DFT (LDA) predicts that cubic Laves phase lanthanum dialuminide has an electronic density of states near the Fermi level (within about 0.2 eV) of 0.635 states/eV per atom.
DFT-HSE06 gives Ga4N2PAs (I-42m) a calculated band gap of 0.0 eV.
PET-OMAD-S+D3(BJ) (machine-learned potential) predicts that Cd2Hg2STe3 (Pm, monoclinic) (+2.4% biaxial strain in (100), no Poisson relaxation) has a strain energy per atom of 10.65 meV per atom and a mean biaxial stress (tension positive) of 2.185 GPa.
PET-OMat-S (machine-learned potential) predicts that WRuO4 (P-42_1m, tetragonal) (remark: without LO-TO splitting) has a highest phonon wavenumber at q = 0 (without LO–TO splitting) of 778 cm^-1.
revPBE+D3(BJ) predicts that dhcp aluminum (P6_3/mmc, hexagonal) has a volume per atom of 15 Å³ per atom. As measured, Al (Fm-3m) has a volume of 16.41 Å³/atom (diffraction).
MACE-MPA-0 (machine-learned potential) gives B2AlP2Sb (P3m1, trigonal) (remark: without LO-TO splitting) a highest phonon wavenumber at q = 0 (without LO–TO splitting) of 578 cm^-1.
DFT (LDA) predicts that Zr2SnMoTe8 (P2/m, monoclinic) (remark: not the ground state) has a net spin moment of 0.0 Bohr magnetons per atom.
DFT-PBE gives Y2TaNbO8 (P-4m2, tetragonal) (-0.5% (100) biaxial strain) a calculated band gap of 2.0 eV.
DFT-r2SCAN gives Sr2HfTiO6 (Amm2, orthorhombic) (+1.5% (001) biaxial strain) a lattice parameter a of 8.079 angstrom, a b lattice parameter of 5.798 angstrom, a c-axis lattice parameter of 5.682 angstrom, a crystal density of 6.209 g/cm³, a ⟨d_NN⟩ of 2.099 angstrom and a shortest O nearest-neighbour distance of 1.880 angstrom.
DFT-PBE predicts that α-quartz SiO2 (P3221) has a calculated band gap of 5.7 eV. Measurements on it find a band gap of 9.0 eV (quartz, approximate).
DFT-PBE predicts that L12 Pt3Ga (Pm-3m) (on the lattice of Pt3Al) has a calculated band gap of 0.0 eV.
PET-OMAD-S (machine-learned potential) gives HfZrRe2Si2 (Amm2, orthorhombic) ([100] axis strained uniaxially by -0.75%) a strain energy per atom of 0.698 meV per atom and a uniaxial stress σ (positive in tension) of -1.891 GPa.
DFT-PBEsol gives Pb2ZrTiO6 (P4mm) a lowest Γ-point phonon frequency excluding acoustic modes (imaginary reported as negative) of -32.50 cm^-1, an average ε_∞ of 6.732, a long-wavelength index of refraction (isotropic average) of 2.595 and a birefringence Δn (n_e − n_o) of -0.081. Experimentally, PbZr0.5Ti0.5O3 (alloy, P4mm) has a refractive index of 2.54 (film, ellipsometry at 633 nm). Experimentally, PbZr0.5Ti0.5O3 (perovskite, P4mm) has an electronic permittivity of 5.64 (film, spectroscopic ellipsometry).
DFT-PBEsol predicts that gamma-silicon nitride (Fd-3m, cubic) (+1% (001) biaxial strain) has a calculated E_g^dir of 3.001 eV. Measurements on unstrained Si3N4 (cubic spinel, Fd-3m) find a band gap of 4.8 eV (powder, soft X-ray absorption and emission spectroscopy).
DFT-PBEsol predicts that HfZr2Ti2N5 (R3m, rhombohedral) (+2.4% biaxial strain in (0001), no Poisson relaxation) has an electronic density of states near the Fermi level (within about 0.2 eV) of 0.375 states/eV per atom, a strain energy per atom of 23.31 meV per atom and a mean biaxial stress (tension positive) of 13.71 GPa.
DFT-PBEsol predicts that Pb2TiSnO6 (P4/mmm, tetragonal) has a volume per atom of 13 Å³ per atom.
PET-OMat-S (machine-learned potential) gives Pb2SnS2Te (Immm) (-3% biaxial strain in the (001) plane) a strain energy per atom of 12.77 meV per atom and a mean biaxial stress (tension positive) of -2.384 GPa.
DFT-PBEsol gives Pb3ZrHf2O9 (Cmmm, orthorhombic) a formation energy per atom of -2.6 eV per atom.
DFT-PBEsol predicts that TiNbSi4 (F222, orthorhombic) ([001] axis strained uniaxially by +1.5%) has a volume per atom of 14 Å³ per atom.
rigid-ion Morse (force field) predicts that alpha-quartz germanium dioxide has a lowest Γ-point phonon frequency excluding acoustic modes (imaginary reported as negative) of 103.2 cm^-1.
SevenNet-l3i5 (machine-learned potential) gives CdZn2In2O6 (R3m, rhombohedral) (-0.8% (11-20) biaxial strain) a volume per atom of 14 Å³ per atom.
SevenNet-0+D3(BJ) (machine-learned potential) predicts that theta-alumina (-1% (001) biaxial strain) has a strain energy per atom of 2.035 meV per atom and a mean biaxial stress (tension positive) of -3.433 GPa.
MACE-MPA-0 (machine-learned potential) gives TiTaCo6 (P4/mmm, tetragonal) (+3% (100) biaxial strain) a strain energy per atom of 14.38 meV per atom and a mean biaxial stress (tension positive) of 5.756 GPa.
DFT (LDA) gives Si2CO6 (C2) a lattice parameter a of 7.473 angstrom, a b lattice parameter of 4.802 angstrom, a c-axis lattice parameter of 5.044 angstrom, a crystal density of 3.013 g/cm³, a ⟨d_NN⟩ of 1.479 angstrom and a β (conventional cell) of 91.25 deg.